rev-vdW-DF2 predicts that rock-salt europium telluride has a single-crystal elastic constant C33 of 104 GPa, a single-crystal elastic constant C44 of 15.6 GPa and a single-crystal elastic constant C66 of 15.6 GPa. In the lab, it shows a C44 of 16.3 GPa (77.6 K).
rVV10 predicts that antiperovskite Ni<sub>3</sub>MgC has a lattice constant a of 3.839 Å. As measured, it has a = 3.806 Å (cubic antiperovskite, powder).
revPBE gives C15 Ir<sub>2</sub>Y (Fd-3m, #227) a formation energy from the elements of -0.80 eV atom⁻¹. When Ir2Y (Fd-3m) is measured, the formation enthalpy is -178.2 kJ/mol, or -0.6156 eV/atom (powder, direct synthesis calorimetry at 1473 K).
BEEF-vdW gives IrSe2 (Pnma) a formation energy from the elements of -0.29 eV atom⁻¹.
r²SCAN+U predicts that rubidium iron molybdate (P-3m1, #164) (remark: the highest of several in any direction; with HSE06's ε∞) has a zone-centre longitudinal optic mode frequency of 972 1/cm.
DFT-HSE06 predicts that magnesium indium sulfide (Imma, #74) has a lattice constant a of 7.652 Å, a lattice constant b of 7.566 Å and a c of 10.709 Å.
rev-vdW-DF2 predicts that CoSb3 (Im-3) has a compressional wave velocity v<sub>p</sub> of 4.71 km s⁻¹, a transverse sound speed c<sub>T</sub> of 2.80 km s⁻¹ and a Debye temperature (Θ<sub>D</sub>) of 322 K. Experimentally, it has a longitudinal speed of sound of 4623 m/s (skutterudite, 298 K), a transverse speed of sound of 2.643 km/s and a Debye temperature of 307 K (from the speed of sound).
GLLB-SC gives KPb2Cl5 (P21/c) (on the r2SCAN+rVV10 structure) (remark: it relaxed far from the starting structure) a computed smallest direct gap of 6.03 eV. Experimentally, it has a band gap of 4.79 eV (monoclinic).
r²SCANh predicts that pyrite-type rhodium diselenide has a local spin moment on Rh of 0.68 μ_B.
vdW-DF-cx predicts that orthorhombic aluminum tungstate has a volume of 15.5 Å³ per atom.
revPBE predicts that orthorhombic germanium monosulfide (remark: it relaxed far from the starting structure) has a computed smallest direct gap of 1.81 eV. When it is measured, the smallest direct gap is 1.6 eV (single crystal, room-temperature absorption).
DFT-r2SCAN gives cubic cobalt(II) oxide (Fm-3m, #225) an energy required to separate the solid into free neutral atoms of 4.84 eV atom⁻¹. As measured, CoO (Fm-3m) has a cohesive energy of 911.8 kJ/mol, or 4.725 eV per atom (298.15 K, atomisation enthalpy at 298 K).